Computed values

formula, space group, case, method, remark, result, observed
Ni2InBi, Immm, -, PBEsol, doubtful; without LO-TO splitting, highest Γ-point phonon frequency 139 1/cm, -
Ti4CN3, Pmmm, -, GFN1-xTB (tight binding), -, volume per atom 9.4 A^3/atom, -
In2Ga2AlAs5, Cm, +0.5% uniaxial strain along [001], MACE-MPA-0 (machine-learned potential), -, E_strained − E_unstrained 0.071 meV per atom; uniaxial stress (tension positive) 0.189 GPa, -
Mn2P2S3Se3, Cm, "(001) biaxial strain, ε = -1.5%", rSCAN, -, largest local magnetic moment (spin contribution) 4.227 Bohr magnetons, "unstrained MnPS1.5Se1.5 (alloy, layered rhombohedral, MnPSe3 type, R-3): ordered moment 4.37 μB (for Mn, 15 K, neutron magnetic PDF)"
Si5C3, Cm, [001]–[010] shear strain: +1.5%, r2SCAN, -, mean density of states in a window of roughly ±0.2 eV centred on EF 0.100 states/eV per atom; E_strained − E_unstrained 1.191 meV per atom; τ 2.047 GPa, -
Ga2PAs, P-4m2, [110]–[001] shear strain: +1.5%, PBE0@PBE, -, calculated band gap 2.24 eV, "unstrained Ga2PAs (alloy, F-43m): band gap 2.0 eV (300 K)"
CuPt-ordered InGaSb2, -, -, PBEsol, -, cell parameter a 4.465 angstrom; unit-cell edge length c 21.96 angstrom; density ρ 5.624 g/cm3; average nearest-neighbor distance 2.694 angstrom, -
LiZn2InTe4, I-42m, external pressure of 0.5 GPa, r2SCAN, -, calculated band gap 1.85 eV, -